In the lab, NbRh3 (Pm-3m) shows a = 3.865 Å (L1_2). We ran GGA-PBEsol on L12 NbRh₃ and found that its unit-cell edge length a is 3.846 Å.
When KMnF3 (Pm-3m) is measured, a = 4.182 Å (cubic perovskite, X-ray diffraction). When cubic perovskite KMnF₃ [Pm-3m] is calculated with LAK, the unit-cell edge length a is 4.192 Å.
Measurements on AlOCl (Pmmn) find a = 3.61, b = 3.62, c = 7.67 Å (diffraction, on the paper's own axes). When AlOCl [Pmmn] is calculated with GGA-PBEsol, the unit-cell edge length a is 3.139 Å, the cell parameter along the b axis is 3.638 Å and the lattice constant c is 8.344 Å.
In experiments on Pd2MnSn (Fm-3m), a = 6.38 Å (L21, 298 K). We ran r²SCAN on L21 Pd₂MnSn and found that its unit-cell edge length a is 6.395 Å.
When BaBr2 (Pnma) is measured, a = 8.276, b = 4.956, c = 9.919 Å (quoted from Brackett et al., on the paper's own axes). We ran HSE06+D3 on orthorhombic BaBr₂ and found that its unit-cell edge length a is 8.167 Å, its cell parameter along the b axis is 4.890 Å and its lattice constant c is 9.833 Å.
As measured, Zn3In2S6 (P3m1) has a = 3.87, c = 18.9 Å (diffraction). We ran GGA-PBEsol on Zn₃In₂S₆ [P3m1] and found that its unit-cell edge length a is 3.848 Å and its lattice constant c is 18.100 Å.
In the lab, BaTiO3 (Pm-3m) shows a = 3.98 Å (perovskite (E2_1), indexed as cubic perovskite type). When cubic BaTiO₃ [Pm-3m] is calculated with optB86b-vdW, the unit-cell edge length a is 3.993 Å.
Measurements on CsIO3 (R3m) find a = 6.605, c = 8.087 Å (296 K, diffraction). When CsIO3 [R3m] is calculated with HSE06+D3, the unit-cell edge length a is 6.541 Å and the lattice constant c is 7.971 Å.
Measurements on BaNiF4 (Cmc21) find a = 4.159, b = 14.492, c = 5.808 Å (296 K, diffraction, on the paper's own axes). When BaNiF4 [Cmc21] is calculated with r2SCAN+D4, the unit-cell edge length a is 4.158 Å, the cell parameter along the b axis is 14.358 Å and the lattice constant c is 5.770 Å.
When HfGeO4 (I41/a) is measured, a = 4.849 Å (scheelite, X-ray diffraction). When HfGeO₄ [I4₁/a] is calculated with r²SCAN, the unit-cell edge length a is 4.856 Å and the lattice constant c is 10.501 Å.
When Sr2SnS3F2 (Pnma) is measured, a = 5.936, b = 18.842, c = 5.949 Å (diffraction, on the paper's own axes). We ran BEEF-vdW on Sr₂SnS₃F₂ [Pnma] and found that its unit-cell edge length a is 6.057 Å, its cell parameter along the b axis is 19.253 Å and its lattice constant c is 6.074 Å.
We ran r2SCAN-L on Nb3Se5Cl7 [P21/m] and found that its unit-cell edge length a is 8.021 Å, its cell parameter along the b axis is 12.704 Å, its lattice constant c is 8.270 Å and its beta is 108.16 degrees.
Measurements on YNi2B2C (I4/mmm) find a = 3.528, c = 10.546 Å (polycrystal, X-ray diffraction). When YNi₂B₂C [I4/mmm] is calculated with HSEsol, the unit-cell edge length a is 3.519 Å and the lattice constant c is 10.092 Å.
Experimentally, NiPS3 (C2/m) has a = 5.812 Å (on the paper's own axes). When NiPS₃ [C2/m] is calculated with GGA-PBE, the unit-cell edge length a is 5.829 Å, the cell parameter along the b axis is 10.092 Å, the lattice constant c is 7.611 Å and the beta is 105.78 degrees.
We ran PBE+D3 on K₃SmAs₂S₈ [C2/c] and found that its unit-cell edge length a is 10.315 Å, its cell parameter along the b axis is 18.528 Å, its lattice constant c is 8.780 Å and its beta is 116.65 degrees.
As measured, CuMnO2 (C2/m) has a = 5.592, b = 2.883, c = 5.892 Å (on the paper's own axes). When CuMnO2 [C2/m] is calculated with r2SCAN+D3, the unit-cell edge length a is 5.546 Å, the cell parameter along the b axis is 2.863 Å, the lattice constant c is 5.864 Å and the beta is 103.72 degrees.
As measured, TiCo (Pm-3m) has a = 2.992 Å (X-ray diffraction). When B2 TiCo is calculated with HSE, the unit-cell edge length a is 3.019 Å.
In the lab, SmCrO3 (Pnma) shows a = 3.812 Å (perovskite, cubic or pseudocubic perovskite cell, on the paper's own axes). When orthorhombic SmCrO₃ is calculated with r2SCAN+D3, the unit-cell edge length a is 5.507 Å, the cell parameter along the b axis is 7.617 Å and the lattice constant c is 5.330 Å.
As measured, LaPt (Cmcm) has a = 3.974, b = 11.037, c = 4.558 Å (on the paper's own axes). When LaPt [Cmcm] is calculated with optB86b-vdW, the unit-cell edge length a is 3.949 Å, the cell parameter along the b axis is 11.087 Å and the lattice constant c is 4.545 Å.
In the lab, CaMg(CO3)2 (R-3) shows a = 4.84, c = 15.96 Å (dolomite). When dolomite (CaMg(CO₃)₂) is calculated with BLYP, the unit-cell edge length a is 4.883 Å and the lattice constant c is 16.381 Å.
In the lab, Cr (Im-3m) shows a = 2.884 Å (bcc, X-ray diffraction). We ran PBE+D3 on bcc Cr and found that its unit-cell edge length a is 2.832 Å.
Measurements on LiGaSe2 (Pna21) find a = 6.832, b = 8.237, c = 6.535 Å (diffraction, on the paper's own axes). When LiGaSe2 [Pna21] is calculated with r2SCAN+D3, the unit-cell edge length a is 6.830 Å, the cell parameter along the b axis is 8.206 Å and the lattice constant c is 6.542 Å.
In the lab, TlPbI3 (Cmcm) shows a = 4.622, b = 14.871, c = 11.814 Å (295 K, powder X-ray diffraction, on the paper's own axes). When TlPbI₃ [Cmcm] is calculated with MS2, the unit-cell edge length a is 4.616 Å, the cell parameter along the b axis is 15.099 Å and the lattice constant c is 11.809 Å.
As measured, IrSi3 (P63mc) has a = 4.354, c = 6.628 Å (hexagonal). When IrSi3 [P63mc] is calculated with HSE06+D3, the unit-cell edge length a is 4.674 Å and the lattice constant c is 6.168 Å.
When Mo₂S₃ [P2₁/m] is calculated with vdW-DF-cx, the unit-cell edge length a is 6.074 Å, the cell parameter along the b axis is 3.167 Å, the lattice constant c is 8.569 Å and the beta is 102.61 degrees.
As measured, CuWO4 (P-1) has a = 4.71, b = 5.845, c = 4.888 Å (on the paper's own axes). When triclinic CuWO4 [P-1] is calculated with GGA-PBEsol, the unit-cell edge length a is 4.696 Å, the cell parameter along the b axis is 4.872 Å, the lattice constant c is 5.889 Å, the angle between the b and c axes is 87.35 degrees, the beta is 82.06 degrees and the unit-cell parameter γ is 86.88 degrees.
Measurements on Zn3P2S8 (P-4n2) find a = 7.823, c = 9.053 Å (diffraction). We ran r2SCAN-L on Zn₃P₂S₈ [P-4n2] and found that its unit-cell edge length a is 7.826 Å and its lattice constant c is 9.103 Å.
When Sn3N4 (Fd-3m) is measured, a = 9.037 Å (powder, neutron diffraction). We ran GGA-PBEsol on spinel Sn3N4 [Fd-3m] and found that its unit-cell edge length a is 9.041 Å.
In the lab, RbBi2 (Fd-3m) shows a = 9.601 Å (C15 Cu2Mg type). We ran DFT-LDA on Laves phase RbBi₂ and found that its unit-cell edge length a is 9.376 Å.
In experiments on AuSn (P63/mmc), a = 4.328, c = 5.523 Å (hexagonal). We ran r2SCAN+rVV10 on δ-AuSn [P63/mmc] and found that its unit-cell edge length a is 4.328 Å and its lattice constant c is 5.573 Å.
Experiment gives MnSO4 (Cmcm) a = 5.267, b = 8.046, c = 6.848 Å (diffraction, on the paper's own axes). We ran PBE+D3 on MnSO₄ [Cmcm] (remark: D3 may have made this false) and found that its unit-cell edge length a is 5.325 Å, its cell parameter along the b axis is 8.065 Å and its lattice constant c is 6.765 Å.
In experiments on KAg2PS4 (I-42m), a = 6.598, c = 8.155 Å (single crystal, 293 K, single-crystal X-ray diffraction). We ran PBE+D3 on KAg₂PS₄ [I-42m] and found that its unit-cell edge length a is 6.596 Å and its lattice constant c is 8.070 Å.